Calculations on NaLiCuF6 [P-31c] with SevenNet-0 (machine-learned potential) yield a volume of 12.3 Å³ per atom.
Calculations on Cd2Hg4S5Se [P3m1] with Stillinger-Weber (force field) yield a volume of 25.5 Å³ per atom.
Calculations on In4Ga3P3As4 [R3m] (at 3 GPa) with GGA-PBEsol yield a volume of 23.6 Å³ per atom.
Calculations on USSe [Pnma] with GGA-PBEsol yield a volume of 20.4 Å³ per atom.
With DFT-LDA, we obtain for Ir4NiCu [P3m1] a volume of 13.0 Å³ per atom.
Calculations on LaAu [Pnma] with PET-OMat-S (machine-learned potential) yield a volume of 27.8 Å³ per atom.
Calculations on Rb2ZrBr5Cl [I4mm] with GGA-PBEsol yield a volume of 32.5 Å³ per atom.
With rVV10, we obtain for C14H14Cl2N2OZn [P-1] a volume of 10.6 Å³ per atom. Experimentally, C14H14Cl2N2OZn (P-1) has a volume of 11.29 Å³/atom (293 K, diffraction).
Calculations on LaY2RhPd2In3 [Amm2] with DFT-LDA yield a volume of 21.1 Å³ per atom.
Calculations on YHfNO2 [I212121] (at 20 GPa) with r2SCAN meta-GGA yield a volume of 11.9 Å³ per atom.
With r2SCAN meta-GGA, we obtain for LaZn2GaAl [Imm2] ((001) plane strained biaxially by -0.5%) a volume of 19.5 Å³ per atom.
With rev-vdW-DF2, we obtain for TaS2 [R-3m] (+1% uniaxial strain along [0001]) a volume of 19.5 Å³ per atom. As measured, unstrained TaS2 (Fmm2) has a volume of 35.06 Å³/atom (diffraction).
With r2SCAN meta-GGA, we obtain for Sc4ZrAg [P4/mmm] ((001) plane strained biaxially by +1.6%) a volume of 23.4 Å³ per atom.
With HSE03, we obtain for VPdSi [Pnma] (remark: doubtful) a volume of 14.4 Å³ per atom.
Calculations on YAsSb [P4/nmm] with GGA-PBEsol yield a volume of 24.0 Å³ per atom.
Calculations on Zn3In2Se6 [R3] (uniaxial [11-20] strain of +1.5%) with HSE06 hybrid DFT yield a volume of 26.2 Å³ per atom.